Simulation summary

| compound | symmetry | case | theory | remark | result | lab value |
|---|---|---|---|---|---|---|
| BiF3 | Pnma | - | r2SCAN | - | average volume per atom 14 A^3/atom | BiF3 (Fm-3m): volume = 12.10 Å³/atom (295 K, diffraction) |
| Mn3B (130) | Cmcm | - | r2SCAN | on (130), with the saddle 0.08 eV below the gas | activation barrier Ea for dissociative adsorption of H2O(g) calculated with the r2SCAN functional 0.00 eV | - |
| BaSr4Ti5O15 | P4/mmm | (101) surface | r2SCAN | - | surface energy per unit area 1.3 J/m2 | - |
| LuMoO4 | P2/c | - | r2SCAN+rVV10 | - | density ρ 8.03 g cm⁻³; signed distance to the hull of all other phases (positive above) 11 meV atom⁻¹; cohesion energy 6.61 eV/atom | - |
| Zr3N2 | R-3c | isolated La solute atom | r2SCAN | - | enthalpy of solution of La 2.25 eV; heat of solution of lanthanum at its solubility limit 2.25 eV; La solute misfit volume ΔV 9.9 Å^3 | - |
| chalcostibite CuSbS2 | Pnma | - | r2SCAN | - | bulk elastic modulus 48 GPa | bulk modulus = 49 GPa (single crystal, synchrotron single-crystal XRD in neon) |
| Ca47CrSn16O16 | I4/mmm | - | r2SCAN | - | average volume per atom 22 A^3/atom | - |
| Nb3W(PO4)6 | R3 | - | HSE06 | - | computed direct gap Eg^dir 0.27 eV | - |
| Ag4Bi2O5 | Pnna | - | r2SCAN+rVV10 | - | enthalpy of formation -0.7 eV/atom | - |
| C6H12O (110) | Pc | - | r2SCAN+rVV10 | - | surface energy per unit area 0.1 J/m2 | - |
| CaBi6O4(PO4)4 | P-1 | - | r2SCAN | - | G-modulus 41 GPa; E 102 GPa | - |
| Hf4FeN2 | Cmcm | - | r2SCAN | - | density ρ 13.09 g cm⁻³; signed distance to the hull of all other phases (positive above) 29 meV atom⁻¹; cohesion energy 6.85 eV/atom; electronic density of states at the Fermi level N(EF) 0.38 per eV per atom | - |
| rosiaite-type CaSb2O6 | - | - | G0W0@r2SCAN | - | onset energy of fast electron-initiated impact ionization (G0W0) 12.7 eV; onset energy of fast impact ionization for holes (G0W0) 7.8 eV; electron lifetime τ(Ec + 15 eV) from G_0W_0 3.78 fs; computed Eg (G0W0, as used in the ionization rates) 5.63 eV | band gap = 3.6 eV (layered structure) |
| Fe6CoGe | P4/mmm | (112) surface, slab: large | r2SCAN | - | r²SCAN adsorption energy of COOH -1.88 eV; r²SCAN adsorption energy of HCOO -2.24 eV; adsorption energy of COOH relative to that of HCOO at the r²SCAN level 0.361 eV | - |
| RuSi15B8P8 | C2 | - | r2SCAN | - | computed bandgap energy 0.6 eV | - |
| Cu2GeTeS2 | Imm2 | - | r2SCANh | - | net magnetic moment μ 0.0 Bohr magnetons per atom | - |
| SmBr3 | Cmcm | - | r2SCAN+rVV10 | - | density ρ 5.56 g cm⁻³; signed distance to the hull of all other phases (positive above) -235 meV atom⁻¹ | density = 5.4 g/cm³ (rhombic) |
| Nb6Ni6Zn | R-3m | - | r2SCAN | - | computed bandgap energy 0.0 eV | - |
| MgSnTeO6 (0001) | P-31c | - | r2SCAN | - | ionization potential (IP) 8.8 eV | - |
| Y4Se7 | P-42m | - | HSE06 | - | computed bandgap energy 0.0 eV | - |
| NiAsO3 | P1 | - | r2SCAN | - | average volume per atom 12 A^3/atom | - |
| Y2In | P63/mmc | - | r2SCAN | the magnetic order is undecided | maximum on-site magnetic moment 0.34 Bohr magnetons; μ_0M_s 0.00 T; Fermi-level spin polarization magnitude 0.00 %; ferromagnetic stabilization energy relative to the lowest competing magnetic order -3 meV per magnetic atom | - |
| ZrFeAl | Amm2 | - | r2SCAN | the magnetic order is undecided | net magnetic moment μ 0.2 Bohr magnetons per atom | - |
| NdIO5 | C2/c | - | r2SCAN | - | density ρ 5.67 g cm⁻³; signed distance to the hull of all other phases (positive above) 50 meV atom⁻¹ | - |